Computed values

With revPBE, we obtain for fcc Ir (Fm-3m) a volume of 14.6 Å³/atom. In experiments on it, the volume is 14.15 Å³/atom (diffraction).
Calculations on lithium tungsten oxide-I with vdW-DF-cx yield a volume of 13.9 Å³/atom. Measurements on it find a volume of 13.61 Å³/atom (diffraction).
Calculations on Ba8Sn4S15 (Pca21) with BLYP (remark: it relaxed far from the starting structure) yield a volume of 32.3 Å³/atom.
Calculations on manganese aluminum oxide spinel (Fd-3m, cubic) with optB88-vdW yield a volume of 10.0 Å³/atom.